DFT results

NaBaNbBiO6 (No. 216), at 8 GPa by r2SCAN → a-axis length 8.232 Å, ρ 6.647 g/cc, average nearest-neighbor distance ⟨dNN⟩ 2.167 Å, shortest center-to-vertex distance in the Ba coordination polyhedron 2.912 Å, longest Ba bond length in the first coordination shell 2.912 Å, ΔV/V0 -4.884 %
mixed-valence perovskite CsAuCl3, +0.8% strain applied along the [001] axis by MACE-MPA-0+D3(BJ) (machine-learned potential) → V/N 30.5 Å^3/atom [experiment: unstrained CsAuCl3 (I4/mmm): volume = 30.49 Å³/atom (diffraction)]
LiMnAs (P4/nmm), +1% biaxial strain in the (001) plane by rSCAN → highest spin magnetic moment among all atomic sites 4.096 μB, strain-induced change in total energy 1.131 meV atom⁻¹, average in-plane stress (tensile positive) 1.082 GPa [experiment: LiMnAs (P4/nmm): ordered moment = 3.72 μB (for Mn, at 1.6 K, by neutron diffraction, on a powder)]
Ti3CN2 (No. 63) by PBEsol → density of electronic states g(E) within roughly 0.4 eV on either side of the Fermi level 0.344 states/eV per atom, energy relative to the Cmmm ordering -0.997 meV atom⁻¹